Sn$_{2}$Ge$_{5}$Si (P3m1, trigonal), +1.5% strain applied along the [0001] axis; PBEsol; volume per atom: 25.5 Å^3/atom
InCuH2O2 (P-4m2), at 4 GPa; PET-MAD-S 1.6 (machine-learned potential); volume per atom: 10.5 Å^3/atom
AgCuSe (Cmcm, orthorhombic), under 15 GPa; PBEsol; volume per atom: 14.5 Å^3/atom [measured: AgCuSe (Pmmn) at ambient pressure: volume = 17.57 Å³/atom (diffraction)]
Si$_{2}$CGe (P3m1, trigonal), +1.6% strain applied along the [11$\bar{2}$0] axis; PET-OMat-S (machine-learned potential); volume per atom: 15.4 Å^3/atom
wurtzite InSb (P63mc); RPBE; volume per atom: 37.9 Å^3/atom [measured: InSb (F-43m): volume = 34.12 Å³/atom (diffraction)]
Bi2Sb2Se3Te3 (Pm), -1% biaxial strain in the (001) plane; PET-MAD-S 1.6+D3(BJ) (machine-learned potential); volume per atom: 30.7 Å^3/atom
SiTa (I$\bar{4}$m2, tetragonal); PBE; volume per atom: 16.8 Å^3/atom
ferroelectric LiTaO3 (R3c), +1% uniaxial strain along [11-20]; LDA; volume per atom: 10.2 Å^3/atom [measured: unstrained LiTaO3 (R3c): volume = 10.56 Å³/atom (diffraction)]
Si$_{2}$CO$_{6}$ (C2, monoclinic); LDA; volume per atom: 9.9 Å^3/atom
Cd4SSeTe2 (R3m); MACE-MPA-0 (machine-learned potential); volume per atom: 32.5 Å^3/atom
Al$_{4}$PAs$_{2}$Sb (Pm, monoclinic); PBE; volume per atom: 24.4 Å^3/atom
PtCo$_{2}$Ni (P3m1, trigonal), -2.4% strain applied along the [1$\bar{1}$00] axis; PBEsol; volume per atom: 11.8 Å^3/atom
CuSn4 (Ccce), -3% biaxial strain in the (010) plane; PET-MAD-S 1.6 (machine-learned potential) (remark: doubtful); volume per atom: 24.0 Å^3/atom
Sc$_{2}$Ga$_{3}$AlN$_{6}$ (P3m1, trigonal); PET-OMat-S (machine-learned potential); volume per atom: 10.1 Å^3/atom
BaPbF$_{2}$I$_{2}$ (R$\bar{3}$m, rhombohedral); RPBE; volume per atom: 36.6 Å^3/atom
wurtzite AlN (P63mc), -1.5% biaxial strain in the (0001) plane; PBEsol; volume per atom: 10.3 Å^3/atom [measured: unstrained AlN (P63mc): volume = 10.43 Å³/atom (diffraction)]